Q: What does PET-OMAD-S (machine-learned potential) give for Pb4SSe3 in Cmmm (remark: without LO-TO splitting)?
A: The highest Γ-point phonon frequency is 166 cm-1.

Task: estimate the DFT (LDA) result for WSe2 in P-6m2 (external pressure of 0.5 GPa).
Answer: harmonic mean of the directional hole effective masses 0.854 m₀
As measured, WSe2 (monolayer, P63/mmc) has a hole mass of 0.45 m_e (monolayer, temperature dependence of Shubnikov-de Haas oscillation amplitude).

Q: What does GW (G0W0 from PBEsol) give for 1T-HfSe2?
A: The computed band gap is 1.18 eV.
Experimentally, it has a band gap of 1.1 eV.

Q: What does DFT (r2SCAN) give for Cs2Rb2Mg4Sb3As in I4mm?
A: The volume is 34.3 Å^3/atom.

Q: What does RPA@r²SCAN give for Mg2ScWO6 in R3 (R3 order with 75% unlike pairs)?
A: The ΔE relative to the R3 ordered structure (100% unlike pairs) is 12.03 meV/atom.

Q: What does DFT-PBEsol give for Hf3Fe in Pnma?
A: The formation energy from the elements is -0.15 eV per atom.

Q: What does DFT-PBEsol give for Ti3MoC3N in R3m (-2.25% biaxial strain in the (10-10) plane)?
A: The volume is 9.5 Å^3/atom.

Task: estimate the HSE12s result for Pd5NiGe4 in Pm (-0.75% uniaxial strain along [100]).
Answer: computed band gap 0.00 eV

Q: What does r²SCAN+D3(BJ) give for C2H3AgClN in P2_1/m (external pressure of 1.5 GPa)?
A: The volume is 12.1 Å^3/atom.

Task: estimate the MACE-MPA-0+D3(BJ) (machine-learned potential) result for Rb2SCl4 in I4/mmm.
Answer: Hill shear modulus 8.68 GPa, aggregate Young's modulus Y (VRH) 21.79 GPa, single-crystal elastic constant C11 34.18 GPa, single-crystal elastic constant C12 7.33 GPa, single-crystal elastic constant C13 8.17 GPa and single-crystal elastic constant C33 20.72 GPa

Q: What does hybrid DFT (HSE06) give for Fe2Sn in P-3m1 (no spin) (remark: doubtful)?
A: The computed band gap is 0.93 eV.

Q: What does DFT (LDA) give for GaAlSb2 in P3m1?
A: The harmonic mean of the directional hole effective masses is 0.110 m₀.

Task: estimate the hybrid DFT (HSE06) result for Ba3Mo2O9 in R-3m.
Answer: single-crystal elastic constant C33 148.6 GPa, single-crystal elastic constant C44 41.19 GPa, isotropic Poisson ratio (VRH) 0.266, polycrystalline longitudinal sound velocity 5.149 km/s, transverse acoustic velocity v_T in polycrystalline form 2.908 km/s and Debye characteristic temperature from elastic data 399.0 K

Task: estimate the DFT (r2SCAN) result for VPd7Ge2 in I4/mmm.
Answer: average DOS within approximately ±0.2 eV of the Fermi level 0.454 states/eV per atom, spin polarisation near the Fermi level 29.27 % and maximum local spin moment 1.773 μB

Task: estimate the r²SCAN+rVV10 result for VMo2PtTe8 in P2/m.
Answer: theoretical density 7.584 g/cm3, mean nearest-neighbour distance 2.722 Å, lattice parameter a 6.377 Å, b-axis lattice constant 3.674 Å, lattice parameter c 13.63 Å and β (conventional cell) 90.31 degrees

Task: estimate the DFT (r2SCAN) result for Mg2Al3GaO8 in R-3m.
Answer: lattice parameter a 5.739 Å, lattice parameter c 14.23 Å, theoretical density 4.017 g/cm3 and mean nearest-neighbour distance 1.927 Å